Simulation summary

Within DFT-PBEsol, HgCdZn6Se8 [P-42m] is found to have an elastic Debye temperature of 235.3 K. Within DFT-PBEsol, face-centered tetragonal indium metal (uniaxial [001] strain of -1%) is found to have a volume of 25 Å³/atom. Experiment gives unstrained In (I4/mmm) a volume of 26.14 Å³/atom (diffraction). Within DFT-PBEsol, Sr2AuSb [P4/mmm] is found to have a density of states within about 0.2 eV of the Fermi level of 0.315 states/eV per atom, a mean Fermi velocity of 6.198 10⁵ m/s, a shear modulus (Hill average) of 22.72 GPa, a Young's modulus (Hill average) of 57.82 GPa, an elastic constant C11 of 70.19 GPa and an elastic constant C12 of 23.30 GPa. Mg4O5Sr [C2/m] was studied in DFT-PBEsol, where its transverse speed of sound in a polycrystal equals 4.244 km/s and its elastic Debye temperature equals 625.5 K. Within DFT (r2SCAN), AgI6LaRb2 [P-3m1] (in the unit cell of Cs2LaAgI6) is found to have a mean electronic relative permittivity of 3.502, a long-wavelength refractive index (mean over directions) of 1.871 and a birefringence (extraordinary less ordinary index) of 0.055. Within DFT-PBEsol, LaMgNi2 [R-3m] is found to have a bulk modulus of 68 GPa. Within DFT-PBEsol, LiGeNO [Pmmn] is found to have a bulk modulus of 140 GPa. Within MACE-MPA-0 (machine-learned potential), AsHgLaO [P4/nmm] is found to have an energy of formation of -1.7 eV/atom. SrAg5 [F-43m] (at 1 GPa) was studied in DFT (r2SCAN), where its lowest optical phonon at the zone centre (negative if imaginary) equals 51.61 cm⁻¹. Within DFT-PBEsol, IrSbP [P21/c] (+3% biaxial strain in the (001) plane) (remark: without LO-TO splitting) is found to have a top optical phonon of 437 cm-1. Within SevenNet-l3i5 (machine-learned potential), SiTe8V4 [F-43m] (remark: without LO-TO splitting) is found to have a top optical phonon of 246 cm-1. Within DFT-PBEsol, monoclinic zirconium(IV) molybdate [C2/c] (uniaxial [010] strain of -1.6%) (remark: without LO-TO splitting) is found to have a top optical phonon of 1000 cm-1. Within hybrid DFT (HSE06), Cu2CdSiS2Te2 [C2] (+1% uniaxial strain along [001]) is found to have a lattice constant a of 12.34 Å, a lattice constant b of 5.803 Å, a lattice constant c of 5.867 Å, a density of 5.165 g/cm³, a mean distance to the nearest neighbour of 2.349 Å and a shortest distance from Si to its first shell of neighbours of 2.164 Å. Ag2BaCaSn2 [Imm2] was studied in r2SCAN+SOC, where its energy of formation equals -0.6 eV/atom. Within optB88-vdW, Y6Sb3AsSe2 [C2] is found to have a density of states within about 0.4 eV of the Fermi level of 0.326 states/eV per atom. Mg6NZn2 [Fm-3m] was studied in PET-OMat-S (machine-learned potential), where its longitudinal speed of sound in a polycrystal equals 5.790 km/s, its transverse speed of sound in a polycrystal equals 3.472 km/s and its elastic Debye temperature equals 438.4 K. AlNbV [Imma] was studied in DFT-PBEsol (remark: without LO-TO splitting), where its top optical phonon equals 504 cm-1. Pd3Zn [P-6m2] was studied in hybrid DFT (HSE06), where its energy of formation equals -0.4 eV/atom. TiCo2Ge [Fm-3m] (+2% biaxial strain in the (110) plane) was studied in DFT-PBEsol, where its net moment equals 0.5 μB/atom. In experiments on unstrained TiCo2Ge (L2_1, Fm-3m), the saturation moment per atom is 0.485 μB. Ag3Au2La4Zn3 [Fmm2] was studied in hybrid DFT (HSE06), where its volume equals 24 Å³/atom. VAu3 [P4/mmm] was studied in hybrid DFT (HSE06) (remark: not the ground state; doubtful), where its density of states within about 0.2 eV of the Fermi level equals 0.626 states/eV per atom, its mean Fermi velocity equals 5.098 10⁵ m/s, its shear modulus (Hill average) equals 42.31 GPa, its Young's modulus (Hill average) equals 116.8 GPa, its elastic constant C11 equals 228.8 GPa and its elastic constant C12 equals 120.7 GPa. Within DFT-PBEsol, Cu2Lu2S3Se3Sr2 [Cm] (uniaxial [010] strain of -1.5%) is found to have a calculated band gap of 0.9 eV. Within PBEsol+SOC, NbPt3 [Pm-3m] is found to have a volume of 15 Å³/atom. When NbPt3 (P21/m) is measured, the volume is 15.35 Å³/atom (diffraction). CaMgO6Ti2 [R3] was studied in DFT (r2SCAN), where its energy of formation equals -3.4 eV/atom. Within r2SCAN+D3(BJ), Cl6Mo [P-31m] (at a pressure of 0.5 GPa) is found to have a calculated smallest direct gap of 1.135 eV. Within DFT (LDA), CaN2Ta [R-3m] is found to have a density of states within about 0.2 eV of the Fermi level of 0.333 states/eV per atom and a mean Fermi velocity of 5.807 10⁵ m/s. C3GeSi3Sn [Cm] was studied in hybrid DFT (HSE06), where its calculated band gap equals 0.6 eV. Within hybrid DFT (HSE06), AlCo2Si [Fm-3m] (+1.6% equibiaxial strain in (110), other strain components zero) is found to have a net moment of 0.4 μB/atom. WC-type ZrS [P-6m2] was studied in GFN1-xTB (tight binding), where its volume equals 20 Å³/atom. Measurements on ZrS (P4/nmm) find a volume of 19.88 Å³/atom (diffraction). Within hybrid DFT (HSE06), CuPtTi [P63/mmc] (remark: doubtful: it includes the strain energy of another functional's geometry) is found to have an energy of formation of -0.6 eV/atom. Within DFT (r2SCAN), GaMg5 [R32] is found to have a volume of 21 Å³/atom. CdHg4S5 [R3m] was studied in PET-MAD-S 1.6 (machine-learned potential), where its lowest optical phonon at the zone centre (negative if imaginary) equals 16.61 cm⁻¹, its mean lattice thermal conductivity at 300 K equals 0.754 W/(m K), its lattice thermal conductivity across the c axis at 300 K equals 0.808 W/(m K), its lattice thermal conductivity along the c axis at 300 K equals 0.645 W/(m K) and its mean lattice thermal conductivity at 300 K with a single isotope of each element equals 0.757 W/(m K).